Calculated properties

formula  space group  system  method  remark  volume per atom [A^3/atom]  observed
Mn3Ge  P6_3/mmc  -  DFT (LDA)  -  11.0  -
MoSi2  P4/mmm  -  WC  -  15.7  MoSi2 (I4/mmm): volume 13.42 Å³/atom (diffraction)
Lu2Pb2O7  Fd-3m  -  DFT (PBEsol)  -  13.4  -
Y3ScO6  R3  -0.8% uniaxial strain along [0001]  PET-OMAD-S (machine-learned potential)  -  13.4  -
VAu2  C2/m  -  DFT (r2SCAN)  -  16.1  VAu2 (Cmcm): volume 15.93 Å³/atom (diffraction)
Ag6AsPO8  R3  -  CHGNet 0.3.0 (machine-learned potential)  -  14.6  -
Nb6Ti7  R-3m  -  PET-OMat-S (machine-learned potential)  -  17.7  -
CrMnPt6  P4/mmm  -  DFT (r2SCAN)  -  14.9  -
MnV5B8  C2  -1% biaxial strain in the (100) plane  DFT (PBEsol)  -  8.1  -
Sn2GeTe6  R-3  -  vdW-DF-C09  -  29.9  -
InAl3NAs3  Pmm2  -  hybrid DFT (HSE06)  -  19.9  -
Pb2YNbO6  C2/m  -  DFT (LDA)  -  13.9  -
Mg2C  Fm-3m  -1.5% biaxial strain in the (001) plane  hybrid DFT (HSE06)  -  12.8  -
HfMnAg  I4mm  -  MACE-MPA-0 (machine-learned potential)  doubtful: it relaxed to a cell whose proportions differ from the given one's by over 8%  17.7  -
C6H14O5  C2  at 3 GPa  r2SCAN+D3(BJ)  -  6.7  C6H14O5 (C2) at ambient pressure: volume 7.92 Å³/atom (296 K, diffraction)
LaAuZn  Pnma  -  DFT (r2SCAN)  -  22.9  -
C5H5ClIN  P2_1/m  -2.25% uniaxial strain along [001]  MACE-MPA-0+D3(BJ) (machine-learned potential)  doubtful: it relaxed to a cell whose proportions differ from the given one's by over 8%  14.6  unstrained C5H5ClIN (P21/m): volume 14.63 Å³/atom (295 K, diffraction)
Ti7InN2  Fm-3m  -  MACE-MPA-0 (machine-learned potential)  -  14.6  -
Nb11Mo  Cmmm  -  GFN1-xTB (tight binding)  -  18.8  -
MgIrSn2  Cmcm  -  DFT (r2SCAN)  -  20.4  -
CaRuC  P4/nmm  at 4.5 GPa  DFT (r2SCAN)  -  17.6  -
AgYS2  R3m  -  DFT (r2SCAN)  -  23.7  -
La4Zn2Al  R-3m  -  hybrid DFT (HSE06)  -  29.5  -
Ca3WO6  P21/c  +1.5% biaxial strain in the (100) plane  hybrid DFT (HSE06)  -  13.2  unstrained Ca3WO6 (P21/c): volume 12.91 Å³/atom (diffraction)